{"formula": "orthorhombic ordered Rb₂K₄Sb₀.₅As₀.₅Bi", "sg": "Imm2, #44", "case": "at a pressure of 1 GPa", "xc": "DFT (PBEsol)", "V/N [Å^3/atom]": 40.9}
{"formula": "D022 VNi₃", "xc": "r2SCAN meta-GGA", "V/N [Å^3/atom]": 10.9, "measured": "volume = 11.31 Å³/atom (diffraction)"}
{"formula": "rhombohedral IrIn₆O₁₂", "sg": "R3̄, #148", "case": "under uniaxial strain of +1% in the [0001] direction, other dimensions fixed", "xc": "DFT (PBEsol)", "total energy per atom referenced to zero strain [meV atom⁻¹]": 0.774, "uniaxial stress (+ tensile, − compressive) [GPa]": 2.465}
{"formula": "trigonal BaMoBiO₆", "sg": "P312, #149", "xc": "HSE06 hybrid DFT", "calculated band gap [eV]": 0.00}
{"formula": "NaBiS2", "sg": "Cm", "xc": "r2SCAN meta-GGA", "relative energy vs. the R3m ordering with 40% heteroatomic pairs [meV atom⁻¹]": 74.35}
{"formula": "rhombohedral RbBr₃", "sg": "R3̄m, #166", "xc": "HSE06 hybrid DFT", "calculated minimum vertical band gap [eV]": 3.669, "elastic constant C11 [GPa]": 7.67, "elastic constant C12 [GPa]": 5.80, "elastic constant C13 [GPa]": 6.60, "elastic constant C33 [GPa]": 14.33, "elastic constant C44 [GPa]": 0.18}
{"formula": "hexagonal HfSTe", "sg": "P6̄m2, #187", "xc": "rev-vdW-DF2", "calculated band gap [eV]": 0.00}
{"formula": "Ba3Mg4Zn2Sb6", "sg": "P31m", "case": "-1.6% uniaxial strain along [11-20]", "xc": "M06-SX", "calculated band gap [eV]": 0.99}
{"formula": "orthorhombic SrAg₂GeS₂Se₂", "sg": "P2₁2₁2, #18", "xc": "DFT-LDA", "remark": "doubtful: it includes the strain energy of another functional's geometry", "formation energy [eV atom⁻¹]": -0.73}
{"formula": "cubic Mg₂RuH₆", "sg": "Fm3̄m, #225", "xc": "DFT (PBEsol)", "remark": "doubtful", "reciprocal of the direction-averaged inverse hole effective mass [m_0]": 8.257}
{"formula": "trigonal BaNbSbO₆", "sg": "P312, #149", "xc": "WC", "calculated band gap [eV]": 2.50}
{"formula": "rhombohedral CdZrO₃", "sg": "R3̄c, #167", "xc": "HSE06 hybrid DFT", "formation energy [eV atom⁻¹]": -2.58}